Calculated properties

Task: estimate the DD-r²SCANH with spin-orbit coupling result for Mg2ZnAs2 (Fdd2).
Answer: calculated band gap 0.8 eV

Task: estimate the HSE06 result for KTlIn$_2$Se$_4$ (I422).
Answer: calculated band gap 2.8 eV

Task: estimate the HSE06 result for dipotassium ditelluride (Pbam).
Answer: calculated band gap 1.5 eV

Task: estimate the r2SCAN result for Na$_2$BiSbSe$_4$ (P2$_1$/m).
Answer: calculated band gap 1.2 eV

Task: estimate the HSE06 result for thallium bismuth diselenide (Fd-3m) (remark: without spin-orbit coupling).
Answer: calculated band gap 0.4 eV

Q: What does PBEsol give for triclinic ThAlGa3BaN6 (#1)?
A: The calculated band gap is 2.1 eV.

Q: What does DD-r²SCANH with spin-orbit coupling give for epsilon-lutetium sesquisulfide?
A: The calculated band gap is 3.9 eV.
When it is measured, the band gap is 3.18 eV (corundum).

Task: estimate the HSE06 result for RaSrGe (Pnma).
Answer: calculated band gap 0.4 eV

Task: estimate the HSE06 result for Mg$_2$SeS (P-4m2).
Answer: calculated band gap 3.9 eV

Task: estimate the r2SCAN result for NaAg$_3$Zn$_2$Si$_2$Se$_8$ (P-4).
Answer: calculated band gap 1.7 eV

Task: estimate the HSE06 result for Sr$_2$Ga$_2$O$_5$ (Ima2).
Answer: calculated band gap 3.5 eV

Task: estimate the HSE06 result for trimagnesium dinitride (P-3m1).
Answer: calculated band gap 2.8 eV
In the lab, Mg3N2 (Ia-3) shows a band gap of 2.8 eV.

Task: estimate the r2SCAN result for TlCuCd$_2$Sb$_2$Se$_2$S$_4$ (I-4).
Answer: calculated band gap 1.3 eV

Q: What does HSE06 give for MnCoP8 (P-1)?
A: The calculated band gap is 0.0 eV.

Task: estimate the PBE0 result for Ba$_4$Ca$_2$Si$_6$O$_{12}$(CN$_2$)$_3$N$_2$ (P-1).
Answer: calculated band gap 5.7 eV

Q: What does HSE06 give for CuAu$_3$Ga$_2$Al$_2$Te$_8$ (P2)?
A: The calculated band gap is 1.7 eV.